DFT results

DFT-PBE gives RuIr (R-3m) a mean atomic volume of 14.2 A^3/atom.
Measurements on CdS (F-43m) find a volume of 24.81 Å³/atom (diffraction). PBE+D3 predicts that zincblende cadmium monosulfide (F-43m) has a mean atomic volume of 25.3 A^3/atom.
PET-OMAD-S (machine-learned potential) gives TiTaSi4 (Amm2) a mean atomic volume of 14.2 A^3/atom.
DFT-PBEsol predicts that K4AgAuAs2 (C2/m) has a mean atomic volume of 28.8 A^3/atom.
DFT-r2SCAN predicts that Li3PSe3S (Cm) has a mean atomic volume of 22.1 A^3/atom.
SevenNet-0 (machine-learned potential) predicts that Hf3ZrMoWN6 (R3) has a mean atomic volume of 11.2 A^3/atom.
PET-MAD-S 1.6 (machine-learned potential) gives In2BAs3 (P3m1) a mean atomic volume of 23.3 A^3/atom.
DFT (LDA) predicts that Li2Zn2AsP (P-4m2) has a mean atomic volume of 15.6 A^3/atom.
PET-OMAD-S (machine-learned potential) predicts that TiNbCu4 (Amm2) has a mean atomic volume of 13.2 A^3/atom.
DFT-PBE predicts that Li2Mg (Cmcm) has a mean atomic volume of 20.4 A^3/atom.
DFT (LDA) predicts that MoSeTe (P6_3mc) has a mean atomic volume of 21.4 A^3/atom.
DFT-r2SCAN predicts that Ge2Si (C2/c) has a mean atomic volume of 21.8 A^3/atom.
DFT-PBE gives Si2GeC (P-4m2) a mean atomic volume of 15.4 A^3/atom.
DFT-PBE gives CdZnS2 (R3m) a mean atomic volume of 23.3 A^3/atom.
SevenNet-0 (machine-learned potential) gives ZrRuO4 (I4_1md) a mean atomic volume of 12.1 A^3/atom.
As measured, VSe (P63/mmc) has a volume of 16.59 Å³/atom (diffraction). PET-OMat-S (machine-learned potential) gives VSe (P63/mmc) (remark: not the ground state) a mean atomic volume of 17.9 A^3/atom.
When K4HgAs2 (R-3m) is measured, the volume is 37.93 Å³/atom (diffraction). PET-MAD-S 1.6 (machine-learned potential) predicts that K4HgAs2 (R-3m) has a mean atomic volume of 38.1 A^3/atom.
Experiment gives SrRuO3 (Pnma) a volume of 12.08 Å³/atom (diffraction). SCAN gives SrRuO3 (I4/mcm) a mean atomic volume of 12.1 A^3/atom.
SevenNet-0 (machine-learned potential) predicts that GdFeO3-type barium zirconium trisulfide has a mean atomic volume of 25.5 A^3/atom.
SevenNet-l3i5 (machine-learned potential) gives GeSi3O8 (C2/m) a mean atomic volume of 8.4 A^3/atom.
DFT-PBE gives ZnTiO3 (Pna21) a mean atomic volume of 10.4 A^3/atom.
As measured, SrTeO3 (C2) has a volume of 17.89 Å³/atom (295 K, diffraction). SevenNet-0+D3(BJ) (machine-learned potential) predicts that strontium tellurite (P2_1/m) has a mean atomic volume of 16.3 A^3/atom.
EAM (force field) gives Co5NiCu2 (P2/m) a mean atomic volume of 11.3 A^3/atom.
PET-OMAD-S (machine-learned potential) gives SrCdAl2Sb (P3m1) a mean atomic volume of 27.0 A^3/atom.
DFT-PBE predicts that Cs2FI (P4/mbm) has a mean atomic volume of 43.2 A^3/atom.
DFT-PBEsol predicts that Ag2CuSn (P2_1/m) has a mean atomic volume of 16.7 A^3/atom.
Experimentally, Co2MnSi (Fm-3m) has a volume of 11.09 Å³/atom (diffraction). MACE-MPA-0 (machine-learned potential) gives Heusler Co2MnSi a mean atomic volume of 11.0 A^3/atom.
Experimentally, YNbO4 (C2/c) has a volume of 12.36 Å³/atom (diffraction). PET-OMat-S (machine-learned potential) gives yttrium orthoniobate (Imm2) a mean atomic volume of 22.5 A^3/atom.
PET-OMAD-S (machine-learned potential) gives Pd5PtGe3 (Amm2) a mean atomic volume of 14.8 A^3/atom.
DFT-PBEsol predicts that CdZn3O4 (Pm) has a mean atomic volume of 12.9 A^3/atom.
DFT-PBEsol gives rocksalt strontium monotelluride a mean atomic volume of 36.2 A^3/atom.
PET-OMat-S (machine-learned potential) predicts that Hf2CoNiPt2Si4 (Cm) has a mean atomic volume of 14.7 A^3/atom.